1. Pb7SSe4Te2 (space group R-3m), +1.6% uniaxial strain along [11-20], other dimensions held: DFT (r2SCAN) energy relative to the unstrained structure 1.953 meV atom⁻¹, applied uniaxial stress (σ > 0 for tension) 1.305 GPa
2. ZrTiSe₆ (space group P1̄): rVV10 mean density of states in a window of roughly ±0.4 eV centred on E_F 0.165 states/eV per atom
3. NbRu5Al4 (space group P4/mmm), at 5 GPa: DFT (PBEsol) calculated VBM–CBM gap 0.00 eV
4. Bi₂S₃ (bismuth sulphide) (space group P2₁/m): hybrid DFT (HSE06) calculated minimum direct band gap 1.827 eV; vs lab value: Bi2S3 (Pnma): smallest direct gap 1.7 eV (electrodeposited film)
5. NaBaCdBi (space group F4̄3m): DFT (PBEsol) ΔH_f -0.48 eV per atom
6. Mg2SnHg2S5 (space group R3m): DFT (r2SCAN) calculated density 5.941 g/cm3, nearest-neighbor distance averaged over all atoms 2.687 Å, lattice constant a 3.846 Å, cell length c 47.70 Å, mean S-site bond distance (CN = 6) 2.734 Å
7. PdSiTe (space group Pca2₁): DFT (PBEsol) lowest ω_opt(Γ) (< 0 if imaginary) 85.47 1/cm
8. RuTi₃Ni₄Ge₄ (space group P3m1): DFT (PBEsol) atomic volume 13.3 Å³/atom
9. SrGaB2O6 (space group R-3): DFT (PBEsol) calculated density 4.051 g/cm3, nearest-neighbor distance averaged over all atoms 1.547 Å, lattice constant a 4.850 Å, cell length c 16.60 Å, mean Ga-site bond distance (CN = 6) 1.980 Å
10. Ag₃POSe₃ (space group Cm): DFT (r2SCAN) calculated density 5.538 g/cm3, nearest-neighbor distance averaged over all atoms 2.147 Å, lattice constant a 8.944 Å, lattice parameter b 7.903 Å, cell length c 6.816 Å, angle between the a and c axes of the conventional cell 130.9 °
11. C₃H₃BrO₂ (space group Cmc2₁), at 1 GPa: r²SCAN+D3(BJ) atomic volume 10.9 Å³/atom; vs lab value: C3H3BrO2 (Cmc21) at ambient pressure: volume 12.01 Å³/atom (100 K, diffraction)
12. MoWIr₄Si₂ (space group P4/mmm): DFT (r2SCAN) calculated density 16.51 g/cm3, nearest-neighbor distance averaged over all atoms 2.563 Å, lattice constant a 3.969 Å, cell length c 7.055 Å, mean Si-site bond distance (CN = 12) 2.590 Å
13. SrAg3Al2 (space group P6/mmm), +3% uniaxial strain along [0001], other dimensions held: AM05 mean density of states in a window of roughly ±0.2 eV centred on E_F 0.456 states/eV per atom, applied uniaxial stress (σ > 0 for tension) 3.833 GPa
14. MnRhPt₆ (space group I4/mmm): SevenNet-l3i5 (machine-learned potential) atomic volume 15.3 Å³/atom
15. KLiTlBi (space group R3m): DFT (PBEsol) C44 7.79 GPa, polycrystalline Poisson's ratio ν (Hill average) 0.288, aggregate compressional wave velocity V_P 2.183 km/s, transverse wave speed c_T in a polycrystalline solid 1.191 km/s, Debye characteristic temperature from elastic data 123.9 K
16. Zr₃TiCo₄Ge₄ (space group Pm), +1.6% uniaxial strain along [100]: DFT (PBEsol) atomic volume 14.8 Å³/atom
17. C5FeO5 (space group C2/c), +1.2% biaxial strain in the (100) plane: r²SCAN+rVV10 atomic volume 15.0 Å³/atom; vs lab value: unstrained C5FeO5 (C2/c): volume 16.01 Å³/atom (diffraction)
18. carbon dioxide-III: rVV10 hole effective mass m_h* harmonically averaged over directions 2.562 m0
19. Ta₂NbW₂V₄ (space group C2/m): PET-OMAD-S (machine-learned potential) G_Hill 41.94 GPa, Young's modulus (Voigt–Reuss–Hill average) 117.2 GPa, polycrystalline Poisson's ratio ν (Hill average) 0.398, aggregate compressional wave velocity V_P 4.446 km/s, transverse wave speed c_T in a polycrystalline solid 1.833 km/s, Debye characteristic temperature from elastic data 249.4 K
20. PtSe2O6F2 (space group P-3): rev-vdW-DF2 mean density of states in a window of roughly ±0.4 eV centred on E_F 0.473 states/eV per atom
21. C₆H₁₆Al₂Cl₄N₂ (space group P1̄), +1% uniaxial strain along [010]: HSE06+D3 lattice constant a 6.758 Å, lattice parameter b 7.400 Å, cell length c 8.089 Å, calculated density 1.498 g/cm3, nearest-neighbor distance averaged over all atoms 1.310 Å, minimum first-shell distance around Cl 2.113 Å
22. Cd₃SSe₂ (space group P3m1), +3.6% uniaxial strain along [0001]: PBE0@PBE calculated minimum direct band gap 2.009 eV
23. LiH₃O₂ (space group C2/m), +0.75% biaxial strain in the (001) plane: rev-vdW-DF2 electron band mass 0.56 m0
24. NbIr3Al2 (space group P4/mmm): PET-MAD-S 1.6 (machine-learned potential) compression modulus 222 GPa